zinc-blende CdTe (space group F-43m) by DFT (PBEsol) (remark: without LO-TO splitting) -> highest-frequency Γ mode without LO–TO splitting 143 cm^-1; vs expt.: highest zone-centre phonon 141 cm⁻¹ (Raman scattering)
Fe2P-type BaCl2, [11-20] axis strained uniaxially by -1.5% by DFT-LDA -> harmonic mean of the directional hole effective masses 1.074 m₀
SnO (tin oxide), two-dimensional (2D) nanosheet, uniaxial strain of +2% in the sheet plane, transverse to the shortest primitive vector by DFT (PBEsol) -> conduction band minimum below the vacuum level 3.02 eV
NaCl-type GaN, [111] axis strained uniaxially by -0.8% by PW91 -> average electron effective mass 0.22 m₀; vs expt.: unstrained GaN (phase not stated): electron mass 0.2 m_e (weighted average over directions)
NbZr3O8 (space group I4/mmm) by DFT (PBE) -> average volume per atom 11.0 A^3/atom
rhombohedral CrNi3 intermetallic (space group R-3m) by DFT (PBE) -> cell length a 2.491 Å, unit-cell edge length c 24.60 Å, ρ 8.599 g/cm^3, average nearest-neighbor distance 2.491 Å
tetragonal Sr2HfSnO6 (strontium hafnium tin oxide) (space group P4/mmm) by DFT (PBEsol) -> average volume per atom 13.6 A^3/atom
normal spinel Mg2TiO4 by DFT (PBEsol) -> average volume per atom 10.5 A^3/atom
trigonal WSeS (space group P-3m1) by PBE+D3(BJ) -> ρ 8.776 g/cm^3, average nearest-neighbor distance 2.472 Å, cell length a 3.214 Å, unit-cell edge length c 24.94 Å, mean W-site bond distance (CN = 6) 2.473 Å
tetragonal Nb5Ge3, +2% equibiaxial strain in (001), other strain components zero by MACE-MPA-0 (machine-learned potential) -> E_strain 19.57 meV per atom, average in-plane normal stress (+ tensile, − compressive) 8.735 GPa
SnGeSeTe, sheet by PBE+D3(BJ) (remark: doubtful) -> ionization potential (IP) 4.29 eV
monoclinic ordered In0.125Ga0.875P0.125As0.875 (space group Cm) by MACE-MPA-0 (machine-learned potential) -> formation energy per atom -0.33 eV/atom
Ba2BiTaO6 (space group R-3), -2% biaxial strain in the (0001) plane by vdW-DF2 -> average electron effective mass 0.48 m₀
trigonal GaAlNP (space group P3m1) by DFT (PBEsol) -> GH 61.64 GPa, E_Hill 157.6 GPa, elastic stiffness coefficient c11 202.6 GPa, elastic stiffness coefficient c12 82.27 GPa, elastic stiffness coefficient c13 61.57 GPa, elastic stiffness coefficient c33 253.3 GPa
BaTiO3 (space group Amm2), +4.5% uniaxial strain along [100] by DFT (PBE) -> harmonic mean of the directional hole effective masses 1.254 m₀, E_strain 13.71 meV per atom, axial stress under uniaxial loading (tensile positive) 7.298 GPa
orthorhombic In3Sn intermetallic (space group Cmmm), +1.5% biaxial strain parallel to (010) by DFT (PBE) -> average volume per atom 28.1 A^3/atom
monoclinic Ge6S3SeTe2 (space group C2/m) by PET-MAD-S 1.6 (machine-learned potential) -> formation energy per atom -0.08 eV/atom
monoclinic TaRuS4 (tantalum ruthenium sulfide) (space group P2_1/c), at 15 GPa by DFT (r2SCAN) -> maximum distance from Ta to its first-shell neighbors 2.440 Å, relative change in volume ΔV/V0 -8.412 %
tetragonal SnWO5 (tin tungsten oxide) (space group I4mm), at 15 GPa by vdW-DF-cx (remark: doubtful: it relaxed to a cell whose proportions differ from the given one's by over 8%) -> average volume per atom 14.2 A^3/atom
hexagonal TlGaS2 (thallium gallium sulfide) (space group P-6m2) by r2SCAN+D3(BJ) -> calculated VBM–CBM gap 0.73 eV; vs expt.: TlGaS2 (monoclinic layered, C2/c): band gap 2.55 eV (10 K)
hexagonal Pd2RuNiGe2 (palladium ruthenium nickel germanide) (space group P-6m2) by MACE-MPA-0 (machine-learned potential) -> elastic stiffness coefficient c44 21.07 GPa
Mo7Rh3 (space group P3m1) by DFT (PBEsol) -> average volume per atom 14.9 A^3/atom
monoclinic SnSi6C3 (space group Cm), +5.4% [100]/[010] shear strain by PW91 -> N(E) within ~0.2 eV of EF 0.219 states/eV per atom
orthorhombic MnFePtNi intermetallic (space group Pmmm), +1.2% biaxial strain parallel to (001) by PET-OMat-S (machine-learned potential) -> average volume per atom 12.0 A^3/atom